Calculated properties

When RbAu₃S₂ (P-3m1) is calculated with mBEEF, the average volume per atom is 30 Å³ per atom. We ran DFT (PBEsol) on TaMo5 (P2/m) (+2% uniaxial strain along [100]) (remark: doubtful: it relaxed to a cell whose proportions differ from the given one's by over 8%; without LO-TO splitting) and found that its highest optical phonon frequency at Γ is 270 cm⁻¹. When HfTi₃Zn₂ (P-3m1) is calculated with DFT (PBEsol), the average volume per atom is 16 Å³ per atom. We ran SCAN+rVV10 on Tl6WO12 (R-3) and found that its calculated smallest valence-to-conduction band gap at the same k-point is 0.441 eV. We ran rigid-ion Morse (force field) on Ca₄ZnO₅ (I4) and found that its C44 is 50.54 GPa, its Poisson's ratio (Hill) is 0.261, its longitudinal acoustic velocity (polycrystalline average) is 7.268 km/s, its isotropic aggregate V_S is 4.131 km/s and its θ_D from the mean sound velocity is 583.8 K. We ran HSE06 hybrid DFT on magnesium monoxide (MgO) (R3m) and found that its calculated VBM–CBM gap is 5.2 eV. Experimentally, MgO (Fm-3m) has a band gap of 7.77 eV (reflectance). When Mg4Sn3GeAs8 (P1) is calculated with PET-OMAD-S (machine-learned potential) (remark: without LO-TO splitting), the highest optical phonon frequency at Γ is 292 cm⁻¹. When Ni₂PdIn (P4/mmm) is calculated with DFT (PBEsol) (remark: doubtful), the ⟨v_F⟩ is 2.507 10⁵ m/s.